Relaxed structures from a DFT study of interstitial As in MoSi2 (P6222)

They can include metastable forms and reference structures, such as a clean host or a free molecule. Learned potentials proposed many of the starting structures, and made any amorphous part.

A periodic cell (AsMo24Si48, charge -1), relaxed in HSE06 with forces of up to 0.34 eV/Å left:
73
Lattice="0 -7.9397 -6.5772 0 -7.9397 6.5772 -9.1679 0 -6.5772" pbc="T T T"
Si -8.555 -8.523 -10.469
Mo -8.056 -9.989 -8.68
Mo -5.702 -5.894 -8.677
Si -8.018 -4.544 -8.748
Si -5.737 -8.704 -8.62
Si -8.018 -7.176 -8.618
Si -9.109 -14.579 -6.695
Si -6.904 -13.364 -6.657
Si -6.845 -2.517 -6.658
Si -9.11 -1.271 -6.654
Mo -9.155 -11.991 -6.622
Si -6.87 -10.705 -6.573
Si -4.545 -9.252 -6.57
Mo -6.874 -7.94 -6.562
Mo -2.276 -7.931 -6.59
Si -4.549 -6.646 -6.603
Si -6.882 -5.177 -6.571
Mo -9.152 -3.932 -6.594
Mo -5.709 -9.969 -4.463
Si -8.048 -8.628 -4.478
Si -5.703 -7.254 -4.479
Si -1.215 -7.161 -4.474
Mo -8.045 -5.912 -4.459
Mo -3.413 -5.943 -4.477
Si -5.793 -12.651 -4.426
Si -8.03 -11.313 -4.425
Si -3.443 -11.285 -4.431
Mo -1.177 -9.942 -4.438
Si -3.431 -8.593 -4.421
Si -5.724 -4.569 -4.424
Si -1.155 -4.605 -4.392
Si -3.432 -3.336 -4.394
Si -7.961 -3.23 -4.429
Mo -8.123 -13.842 -4.203
Mo -5.633 -2.038 -4.202
Si -5.209 -15.286 -3.896
Si -5.547 -8.598 -2.459
Si -8.211 -7.288 -2.457
Mo -8.1 -9.961 -2.368
Mo -5.655 -5.921 -2.37
Mo -1.203 -13.893 -2.27
Mo -3.386 -9.931 -2.267
Si -3.379 -15.222 -2.16
Si -3.421 -12.541 -2.21
Si -1.167 -11.281 -2.212
Si -5.786 -11.244 -2.245
Si -1.212 -8.602 -2.157
Si -3.427 -7.244 -2.215
Mo -1.21 -5.966 -2.151
Si -7.969 -4.64 -2.244
Si -3.427 -4.629 -2.227
Si -5.74 -3.399 -2.173
Si -1.161 -3.316 -2.226
Mo -3.38 -1.98 -2.153
Mo -6.874 -7.94 -0.685
Si -4.642 -9.24 -0.118
Si -4.641 -6.671 -0.076
Si -2.273 -13.203 -0.038
Mo -4.593 -11.831 -0.044
Si -2.31 -10.619 -0.036
Si -0.034 -9.236 -0.024
Mo -2.305 -7.951 -0.009
Si -0.038 -6.63 0.01
Si -2.319 -5.256 -0.035
Mo -4.598 -4.01 -0.018
Si -2.265 -2.686 -0.036
As -6.88 -7.945 1.531
Mo -1.173 -9.938 2.103
Si -3.376 -8.716 2.109
Mo -3.412 -5.939 2.14
Si -1.143 -4.596 2.149
Si -1.154 -7.29 2.155
Si -1.161 -8.639 4.364

A periodic cell (AsMo24Si48, charge -2, net moment 1 μB), relaxed in HSE06 with forces of up to 0.14 eV/Å left:
73
Lattice="0 -7.9397 -6.5772 0 -7.9397 6.5772 -9.1679 0 -6.5772" pbc="T T T"
Si -8.565 -8.523 -10.46
Mo -8.039 -9.993 -8.662
Mo -5.714 -5.89 -8.662
Si -8.015 -4.546 -8.746
Si -5.74 -8.707 -8.618
Si -8.013 -7.173 -8.617
Si -9.112 -14.577 -6.692
Si -9.112 -1.269 -6.654
Si -6.903 -13.362 -6.647
Mo -9.156 -11.989 -6.622
Si -6.864 -10.702 -6.569
Si -4.547 -9.247 -6.573
Mo -2.282 -7.919 -6.598
Si -4.552 -6.644 -6.602
Si -6.887 -5.181 -6.567
Mo -9.152 -3.936 -6.6
Si -6.847 -2.52 -6.648
Mo -6.873 -7.937 -6.549
Mo -5.702 -9.964 -4.46
Mo -1.186 -9.947 -4.469
Si -8.051 -8.622 -4.474
Si -5.699 -7.259 -4.475
Si -1.214 -7.166 -4.48
Mo -8.053 -5.915 -4.456
Mo -3.412 -5.943 -4.478
Si -5.79 -12.651 -4.418
Si -8.027 -11.313 -4.424
Si -3.437 -11.294 -4.432
Si -3.432 -8.594 -4.425
Si -5.727 -4.568 -4.424
Si -1.155 -4.603 -4.395
Si -3.433 -3.337 -4.396
Si -7.968 -3.229 -4.419
Mo -8.125 -13.833 -4.214
Mo -5.631 -2.048 -4.211
Si -5.2 -15.29 -3.885
Si -5.545 -8.599 -2.453
Si -8.213 -7.287 -2.451
Mo -8.101 -9.96 -2.365
Mo -5.655 -5.923 -2.367
Mo -1.204 -13.896 -2.267
Mo -3.386 -9.928 -2.265
Si -3.38 -15.214 -2.162
Si -3.428 -12.544 -2.222
Si -1.156 -11.276 -2.224
Si -5.79 -11.247 -2.24
Si -1.212 -8.609 -2.159
Si -3.427 -7.251 -2.215
Mo -1.208 -5.966 -2.151
Si -7.965 -4.636 -2.238
Si -3.425 -4.627 -2.226
Si -5.743 -3.397 -2.171
Si -1.162 -3.318 -2.226
Mo -3.382 -1.978 -2.153
Mo -6.874 -7.941 -0.681
Si -4.64 -9.242 -0.116
Si -4.641 -6.674 -0.076
Si -2.277 -13.199 -0.044
Mo -4.591 -11.831 -0.043
Si -2.306 -10.622 -0.042
Si -0.03 -9.238 -0.023
Mo -2.3 -7.961 -0.017
Si -0.035 -6.634 0.007
Si -2.314 -5.257 -0.04
Mo -4.598 -4.007 -0.023
Si -2.271 -2.686 -0.043
As -6.88 -7.945 1.546
Mo -1.173 -9.938 2.101
Si -3.376 -8.713 2.102
Mo -3.407 -5.938 2.113
Si -1.149 -4.586 2.148
Si -1.153 -7.288 2.152
Si -1.161 -8.631 4.364

A periodic cell (AsMo24Si48, charge -3), relaxed in HSE06 with forces of up to 0.27 eV/Å left:
73
Lattice="0 -7.9397 -6.5772 0 -7.9397 6.5772 -9.1679 0 -6.5772" pbc="T T T"
Si -8.046 -8.597 -10.94
Mo -8.072 -9.907 -8.777
Si -5.765 -8.597 -8.752
Si -8.005 -4.613 -8.775
Si -8.047 -7.258 -8.743
Mo -5.844 -5.971 -8.606
Si -3.552 -7.4 -8.534
Mo -4.683 -11.71 -6.786
Si -6.819 -13.185 -6.585
Si -6.912 -10.575 -6.59
Si -4.652 -9.238 -6.586
Si -6.899 -2.64 -6.566
Si -9.118 -14.593 -6.541
Mo -6.917 -7.969 -6.517
Mo -2.319 -7.965 -6.504
Si -4.64 -6.635 -6.494
Si -6.969 -5.245 -6.537
Mo -4.624 -3.946 -6.491
Mo -7.979 -13.883 -4.399
Si -7.98 -11.263 -4.385
Mo -5.762 -9.955 -4.382
Mo -1.16 -9.921 -4.369
Si -3.506 -8.651 -4.406
Si -8.134 -8.555 -4.371
Si -5.762 -7.309 -4.37
Si -1.103 -7.306 -4.407
Mo -8.128 -5.937 -4.42
Mo -3.438 -5.94 -4.412
Si -5.812 -4.597 -4.39
Si -1.161 -4.561 -4.383
Si -8.074 -3.319 -4.36
Si -3.41 -3.276 -4.386
Si -5.707 -15.192 -4.308
Si -5.668 -12.583 -4.342
Si -3.487 -11.327 -4.319
Mo -5.772 -1.992 -4.34
Mo -3.461 -13.891 -3.752
Si -3.283 -7.322 -2.382
Si -5.837 -8.705 -2.271
Mo -5.894 -5.891 -2.305
Mo -1.099 -5.938 -2.304
Si -3.508 -4.577 -2.301
Si -5.767 -11.286 -2.164
Si -1.171 -11.257 -2.193
Mo -8.057 -9.924 -2.199
Mo -3.507 -9.939 -2.227
Si -1.092 -8.632 -2.218
Si -8.082 -7.254 -2.168
Si -8.063 -4.643 -2.155
Si -5.881 -3.299 -2.25
Si -1.186 -3.251 -2.216
Mo -3.423 -1.958 -2.228
Mo -1.1 -13.868 -2.03
Si -3.387 -12.446 -1.953
Si -4.751 -7.291 -0.66
Si -2.11 -5.027 -0.362
Mo -2.255 -8.075 -0.146
Si -2.246 -10.577 -0.013
Si -0.024 -9.258 0.007
Mo -6.947 -8.011 0.044
Si -0.086 -6.694 0.02
Mo -0.039 -3.924 0.011
Si -2.354 -2.604 0.036
Si -0.039 -1.308 0.001
Si -2.269 -13.211 0.08
Mo -0.006 -11.866 0.056
Si -4.526 -9.403 0.14
As -3.825 -5.869 0.611
Mo -1.159 -9.885 2.205
Si -1.289 -7.212 2.201
Si -1.256 -4.673 2.243
Si -3.424 -8.506 2.272
Si -1.159 -8.546 4.388

A periodic cell (AsMo24Si48, charge -1), relaxed in DD-RSH-CAM with forces of up to 0.42 eV/Å left:
73
Lattice="0 -7.9397 -6.5772 0 -7.9397 6.5772 -9.1679 0 -6.5772" pbc="T T T"
Si -8.561 -8.523 -10.469
Mo -8.055 -9.99 -8.682
Mo -5.704 -5.893 -8.679
Si -8.018 -4.546 -8.748
Si -5.74 -8.707 -8.622
Si -8.015 -7.173 -8.619
Si -9.11 -14.579 -6.694
Si -6.904 -13.362 -6.654
Si -6.845 -2.519 -6.655
Mo -9.156 -11.988 -6.62
Si -6.869 -10.703 -6.574
Si -4.546 -9.253 -6.57
Mo -6.874 -7.94 -6.561
Mo -2.278 -7.931 -6.589
Si -4.549 -6.644 -6.604
Si -6.882 -5.179 -6.572
Mo -9.151 -3.932 -6.594
Si -9.111 -1.271 -6.648
Mo -5.71 -9.969 -4.464
Si -8.044 -8.629 -4.478
Si -5.707 -7.252 -4.479
Si -1.221 -7.159 -4.473
Mo -8.044 -5.912 -4.461
Mo -3.417 -5.943 -4.474
Si -5.791 -12.651 -4.425
Si -8.03 -11.31 -4.425
Si -3.445 -11.284 -4.43
Mo -1.181 -9.944 -4.438
Si -3.432 -8.593 -4.42
Si -5.723 -4.571 -4.424
Si -1.155 -4.603 -4.392
Si -3.432 -3.338 -4.394
Si -7.964 -3.229 -4.427
Mo -8.124 -13.839 -4.21
Mo -5.633 -2.042 -4.209
Si -5.203 -15.286 -3.896
Si -5.544 -8.602 -2.46
Si -8.214 -7.284 -2.458
Mo -8.097 -9.96 -2.364
Mo -5.658 -5.923 -2.367
Mo -1.203 -13.892 -2.27
Mo -3.386 -9.933 -2.268
Si -3.38 -15.222 -2.162
Si -3.422 -12.543 -2.211
Si -1.166 -11.28 -2.212
Si -5.783 -11.243 -2.244
Si -1.211 -8.603 -2.158
Si -3.427 -7.245 -2.213
Mo -1.209 -5.965 -2.153
Si -7.973 -4.641 -2.243
Si -3.427 -4.629 -2.225
Si -5.74 -3.397 -2.174
Si -1.161 -3.317 -2.225
Mo -3.381 -1.981 -2.156
Mo -6.874 -7.939 -0.69
Si -4.641 -9.24 -0.116
Si -4.64 -6.67 -0.07
Si -2.274 -13.205 -0.038
Mo -4.591 -11.834 -0.042
Si -2.309 -10.617 -0.035
Si -0.033 -9.238 -0.025
Mo -2.304 -7.95 -0.008
Si -0.037 -6.628 0.009
Si -2.318 -5.258 -0.035
Mo -4.598 -4.009 -0.018
Si -2.265 -2.684 -0.036
As -6.88 -7.945 1.525
Mo -1.168 -9.938 2.106
Si -3.371 -8.719 2.109
Mo -3.408 -5.937 2.141
Si -1.14 -4.596 2.149
Si -1.153 -7.29 2.156
Si -1.161 -8.639 4.365

A periodic cell (AsMo24Si48, charge -2, net moment 1 μB), relaxed in DD-RSH-CAM with forces of up to 0.22 eV/Å left:
73
Lattice="0 -7.9397 -6.5772 0 -7.9397 6.5772 -9.1679 0 -6.5772" pbc="T T T"
Si -8.571 -8.523 -10.461
Mo -8.04 -9.993 -8.664
Mo -5.715 -5.889 -8.663
Si -8.015 -4.547 -8.747
Si -5.742 -8.71 -8.62
Si -8.011 -7.171 -8.619
Si -9.112 -14.578 -6.692
Si -6.903 -13.361 -6.644
Mo -9.158 -11.987 -6.62
Si -6.864 -10.7 -6.57
Si -4.548 -9.248 -6.573
Mo -2.283 -7.92 -6.598
Si -4.552 -6.642 -6.602
Si -6.887 -5.182 -6.568
Mo -9.152 -3.936 -6.599
Si -6.846 -2.521 -6.645
Si -9.113 -1.27 -6.649
Mo -6.873 -7.938 -6.549
Mo -5.702 -9.964 -4.462
Mo -1.19 -9.951 -4.465
Si -8.048 -8.623 -4.474
Si -5.702 -7.258 -4.475
Si -1.219 -7.163 -4.479
Mo -8.053 -5.916 -4.457
Mo -3.417 -5.942 -4.477
Si -5.788 -12.652 -4.418
Si -8.026 -11.31 -4.424
Si -3.439 -11.293 -4.432
Si -3.433 -8.594 -4.424
Si -5.727 -4.571 -4.424
Si -1.155 -4.601 -4.395
Si -3.433 -3.339 -4.395
Si -7.969 -3.229 -4.418
Mo -8.126 -13.827 -4.22
Mo -5.631 -2.054 -4.217
Si -5.194 -15.289 -3.886
Si -5.542 -8.603 -2.454
Si -8.216 -7.284 -2.452
Mo -8.097 -9.959 -2.361
Mo -5.659 -5.924 -2.363
Mo -1.203 -13.894 -2.268
Mo -3.386 -9.93 -2.266
Si -3.381 -15.214 -2.163
Si -3.428 -12.546 -2.221
Si -1.157 -11.276 -2.223
Si -5.787 -11.246 -2.24
Si -1.211 -8.609 -2.161
Si -3.426 -7.251 -2.214
Mo -1.207 -5.966 -2.153
Si -7.968 -4.638 -2.238
Si -3.425 -4.627 -2.225
Si -5.743 -3.396 -2.172
Si -1.162 -3.318 -2.224
Mo -3.384 -1.979 -2.155
Mo -6.874 -7.94 -0.686
Si -4.639 -9.242 -0.115
Si -4.639 -6.673 -0.071
Si -2.278 -13.201 -0.043
Mo -4.59 -11.833 -0.042
Si -2.305 -10.621 -0.041
Si -0.03 -9.239 -0.024
Mo -2.299 -7.96 -0.017
Si -0.035 -6.633 0.006
Si -2.313 -5.258 -0.041
Mo -4.598 -4.007 -0.023
Si -2.271 -2.685 -0.043
As -6.88 -7.945 1.54
Mo -1.169 -9.938 2.104
Si -3.372 -8.716 2.103
Mo -3.402 -5.934 2.116
Si -1.146 -4.588 2.148
Si -1.152 -7.288 2.153
Si -1.161 -8.632 4.365

A periodic cell (AsMo24Si48, charge -3), relaxed in DD-RSH-CAM with forces of up to 0.23 eV/Å left:
73
Lattice="0 -7.9397 -6.5772 0 -7.9397 6.5772 -9.1679 0 -6.5772" pbc="T T T"
Si -8.047 -8.593 -10.954
Mo -8.064 -9.923 -8.789
Si -5.767 -8.606 -8.762
Si -8.008 -4.615 -8.779
Si -8.04 -7.26 -8.744
Mo -5.845 -5.969 -8.608
Si -3.554 -7.397 -8.522
Mo -4.716 -11.656 -6.787
Si -6.812 -13.155 -6.573
Si -6.92 -10.556 -6.594
Si -4.649 -9.215 -6.583
Si -6.896 -2.639 -6.581
Si -9.12 -14.583 -6.547
Mo -6.91 -7.969 -6.519
Mo -2.317 -7.956 -6.496
Si -4.649 -6.627 -6.488
Si -6.982 -5.254 -6.542
Mo -4.628 -3.959 -6.487
Mo -7.974 -13.882 -4.408
Si -7.981 -11.258 -4.389
Mo -5.763 -9.948 -4.372
Mo -1.152 -9.917 -4.374
Si -8.135 -8.564 -4.38
Si -3.503 -8.647 -4.401
Si -5.766 -7.323 -4.367
Si -1.102 -7.306 -4.403
Mo -8.116 -5.941 -4.411
Mo -3.458 -5.944 -4.389
Si -5.827 -4.612 -4.392
Si -1.163 -4.559 -4.383
Si -8.071 -3.32 -4.369
Si -3.415 -3.275 -4.391
Mo -5.785 -1.993 -4.359
Si -5.708 -15.18 -4.314
Si -5.666 -12.574 -4.329
Si -3.494 -11.323 -4.319
Mo -3.467 -13.883 -3.73
Si -3.321 -7.322 -2.352
Si -5.809 -8.684 -2.251
Mo -5.837 -5.956 -2.288
Mo -1.097 -5.939 -2.311
Si -3.498 -4.573 -2.277
Si -5.882 -3.304 -2.265
Si -5.767 -11.282 -2.165
Si -1.168 -11.261 -2.204
Mo -8.062 -9.928 -2.2
Mo -3.508 -9.945 -2.23
Si -1.08 -8.632 -2.233
Si -8.099 -7.275 -2.193
Si -8.061 -4.65 -2.16
Si -1.188 -3.253 -2.208
Mo -3.428 -1.958 -2.24
Mo -1.101 -13.873 -2.033
Si -3.389 -12.442 -1.945
Si -4.74 -7.279 -0.552
Si -2.062 -5.104 -0.33
Mo -2.221 -8.105 -0.166
Si -2.231 -10.583 -0.03
Si -0.014 -9.262 -0.009
Mo -6.941 -7.988 0.004
Si -0.09 -6.729 0.025
Mo -0.038 -3.921 0.009
Si -2.359 -2.622 0.038
Si -0.054 -1.313 -0.011
Si -2.278 -13.216 0.085
Mo -0.002 -11.873 0.052
Si -4.488 -9.421 0.135
As -3.861 -5.764 0.633
Mo -1.167 -9.89 2.199
Si -1.328 -7.2 2.155
Si -1.252 -4.673 2.243
Si -3.424 -8.492 2.273
Si -1.173 -8.541 4.372

A periodic cell (AsMo24Si48, charge -3), relaxed in HSE06 with forces of up to 0.27 eV/Å left:
73
Lattice="0 -7.9397 -6.5772 0 -7.9397 6.5772 -9.1679 0 -6.5772" pbc="T T T"
Si -8.049 -8.591 -10.956
Mo -8.064 -9.923 -8.792
Si -5.766 -8.602 -8.759
Si -8.009 -4.615 -8.78
Si -8.041 -7.262 -8.745
Mo -5.849 -5.97 -8.604
Si -3.556 -7.395 -8.527
Mo -4.721 -11.652 -6.798
Si -6.814 -13.148 -6.573
Si -6.92 -10.555 -6.594
Si -4.649 -9.215 -6.579
Si -6.899 -2.638 -6.578
Si -9.121 -14.59 -6.545
Mo -6.911 -7.97 -6.518
Mo -2.319 -7.957 -6.499
Si -4.647 -6.629 -6.489
Si -6.98 -5.25 -6.54
Mo -4.628 -3.954 -6.487
Mo -7.972 -13.883 -4.408
Si -7.981 -11.257 -4.389
Mo -5.763 -9.949 -4.368
Mo -1.152 -9.919 -4.374
Si -8.137 -8.564 -4.379
Si -3.503 -8.648 -4.401
Si -5.763 -7.326 -4.368
Si -1.1 -7.308 -4.404
Mo -8.117 -5.943 -4.411
Mo -3.458 -5.941 -4.387
Si -5.825 -4.609 -4.394
Si -1.165 -4.557 -4.385
Si -8.072 -3.323 -4.371
Si -3.415 -3.274 -4.389
Mo -5.784 -1.988 -4.359
Si -5.707 -15.18 -4.307
Si -5.671 -12.57 -4.323
Si -3.494 -11.322 -4.321
Mo -3.474 -13.879 -3.736
Si -3.319 -7.329 -2.357
Mo -5.833 -5.961 -2.289
Mo -1.097 -5.937 -2.313
Si -3.488 -4.567 -2.276
Si -5.888 -3.306 -2.268
Si -5.77 -11.283 -2.161
Si -1.169 -11.261 -2.2
Mo -8.063 -9.929 -2.197
Mo -3.508 -9.948 -2.234
Si -5.806 -8.687 -2.249
Si -1.077 -8.635 -2.235
Si -8.097 -7.272 -2.193
Si -8.063 -4.65 -2.157
Si -1.189 -3.256 -2.207
Mo -3.426 -1.953 -2.24
Mo -1.1 -13.872 -2.029
Si -3.389 -12.443 -1.946
Si -4.728 -7.265 -0.545
Si -2.056 -5.14 -0.324
Mo -2.214 -8.112 -0.174
Si -2.236 -10.579 -0.025
Si -0.015 -9.264 -0.009
Mo -6.937 -7.986 0.002
Si -0.088 -6.738 0.023
Mo -0.045 -3.929 0.011
Si -2.36 -2.632 0.037
Si -0.054 -1.312 -0.01
Si -2.279 -13.213 0.084
Mo -0.001 -11.871 0.053
Si -4.498 -9.404 0.13
As -3.858 -5.748 0.627
Mo -1.167 -9.889 2.201
Si -1.329 -7.202 2.158
Si -3.425 -8.49 2.268
Si -1.254 -4.674 2.252
Si -1.171 -8.541 4.372

A periodic cell (AsMo24Si48, charge -3, net moment 2 μB), relaxed in DD-RSH-CAM with forces of up to 0.22 eV/Å left:
73
Lattice="0 -7.9397 -6.5772 0 -7.9397 6.5772 -9.1679 0 -6.5772" pbc="T T T"
Si -8.046 -8.598 -10.938
Mo -8.073 -9.907 -8.774
Si -5.767 -8.598 -8.753
Si -8.004 -4.613 -8.775
Si -8.047 -7.257 -8.742
Mo -5.838 -5.968 -8.612
Si -3.552 -7.407 -8.53
Mo -4.686 -11.71 -6.78
Si -6.823 -13.187 -6.582
Si -6.915 -10.573 -6.59
Si -4.653 -9.235 -6.588
Si -6.898 -2.64 -6.566
Si -9.121 -14.593 -6.541
Mo -6.918 -7.964 -6.519
Mo -2.316 -7.963 -6.503
Si -4.641 -6.632 -6.494
Si -6.969 -5.245 -6.538
Mo -4.628 -3.951 -6.492
Mo -7.98 -13.885 -4.399
Si -7.982 -11.263 -4.385
Mo -5.761 -9.955 -4.385
Mo -1.158 -9.92 -4.37
Si -3.504 -8.651 -4.408
Si -8.132 -8.556 -4.371
Si -5.761 -7.31 -4.371
Si -1.104 -7.305 -4.405
Mo -8.125 -5.938 -4.415
Mo -3.437 -5.94 -4.412
Si -5.809 -4.599 -4.391
Si -1.161 -4.562 -4.383
Si -8.072 -3.319 -4.359
Si -3.412 -3.277 -4.389
Si -5.707 -15.194 -4.314
Si -5.668 -12.584 -4.342
Si -3.487 -11.324 -4.318
Mo -5.772 -1.993 -4.342
Mo -3.454 -13.894 -3.745
Si -3.282 -7.323 -2.383
Si -5.833 -8.706 -2.268
Mo -5.89 -5.895 -2.304
Mo -1.096 -5.937 -2.305
Si -3.512 -4.579 -2.303
Si -5.765 -11.284 -2.165
Si -1.171 -11.254 -2.194
Mo -8.057 -9.925 -2.2
Mo -3.506 -9.931 -2.222
Si -1.094 -8.629 -2.216
Si -8.084 -7.257 -2.169
Si -8.064 -4.644 -2.153
Si -5.882 -3.3 -2.249
Si -1.187 -3.251 -2.214
Mo -3.427 -1.962 -2.229
Mo -1.104 -13.87 -2.034
Si -3.388 -12.44 -1.95
Si -4.76 -7.288 -0.659
Si -2.104 -5.02 -0.365
Mo -2.261 -8.062 -0.139
Si -2.247 -10.578 -0.015
Si -0.026 -9.258 0.006
Mo -6.946 -8.01 0.041
Si -0.083 -6.691 0.019
Mo -0.032 -3.922 0.012
Si -2.353 -2.6 0.036
Si -0.041 -1.311 0
Si -2.27 -13.213 0.081
Mo -0.008 -11.871 0.054
Si -4.532 -9.408 0.133
As -3.821 -5.874 0.617
Mo -1.161 -9.886 2.202
Si -1.286 -7.214 2.201
Si -1.253 -4.671 2.239
Si -3.425 -8.509 2.27
Si -1.162 -8.55 4.387

A periodic cell (AsMo24Si48, charge -3), relaxed in DD-RSH-CAM with forces of up to 0.16 eV/Å left:
73
Lattice="0 -7.9397 -6.5772 0 -7.9397 6.5772 -9.1679 0 -6.5772" pbc="T T T"
Si -8.046 -8.589 -10.951
Mo -8.061 -9.924 -8.785
Si -5.769 -8.604 -8.759
Si -8.005 -4.61 -8.777
Si -8.042 -7.258 -8.742
Mo -5.844 -5.97 -8.605
Si -3.559 -7.396 -8.523
Mo -4.705 -11.673 -6.786
Si -6.809 -13.162 -6.568
Si -6.916 -10.559 -6.594
Si -4.652 -9.223 -6.582
Si -6.899 -2.635 -6.582
Si -9.122 -14.584 -6.545
Mo -9.166 -11.873 -6.524
Mo -6.914 -7.967 -6.516
Mo -2.318 -7.955 -6.496
Si -4.652 -6.631 -6.488
Si -6.985 -5.255 -6.54
Mo -4.628 -3.955 -6.484
Mo -7.975 -13.883 -4.403
Si -7.977 -11.26 -4.389
Mo -5.76 -9.949 -4.375
Mo -1.148 -9.917 -4.371
Si -8.139 -8.562 -4.381
Si -3.506 -8.648 -4.403
Si -5.768 -7.325 -4.367
Si -1.102 -7.303 -4.402
Mo -8.122 -5.941 -4.406
Mo -3.463 -5.937 -4.392
Si -5.827 -4.608 -4.395
Si -1.159 -4.558 -4.383
Si -8.076 -3.321 -4.369
Si -3.416 -3.271 -4.392
Mo -5.787 -1.99 -4.355
Si -5.704 -15.177 -4.313
Si -5.662 -12.574 -4.336
Si -3.489 -11.327 -4.321
Mo -3.47 -13.882 -3.729
Si -3.297 -7.319 -2.363
Si -5.817 -8.695 -2.253
Mo -5.827 -5.96 -2.292
Mo -1.095 -5.932 -2.309
Si -3.503 -4.574 -2.287
Si -5.88 -3.308 -2.258
Si -5.766 -11.285 -2.166
Si -1.167 -11.262 -2.204
Mo -8.065 -9.927 -2.202
Mo -3.508 -9.945 -2.241
Si -1.075 -8.633 -2.228
Si -8.102 -7.276 -2.194
Si -8.06 -4.649 -2.156
Si -1.189 -3.252 -2.21
Mo -3.43 -1.959 -2.236
Mo -1.104 -13.872 -2.028
Si -3.389 -12.438 -1.945
Si -4.736 -7.3 -0.571
Si -2.084 -5.061 -0.344
Mo -2.222 -8.109 -0.162
Si -2.234 -10.576 -0.029
Si -0.016 -9.258 -0.007
Mo -6.948 -7.977 -0.002
Si -0.099 -6.721 0.022
Mo -0.037 -3.919 0.009
Si -2.36 -2.609 0.042
Si -0.05 -1.309 -0.007
Si -2.278 -13.211 0.086
Si -4.497 -9.42 0.14
As -3.837 -5.808 0.631
Mo -1.17 -9.888 2.199
Si -1.321 -7.203 2.169
Si -1.255 -4.676 2.24
Si -3.424 -8.495 2.273
Si -1.175 -8.545 4.377
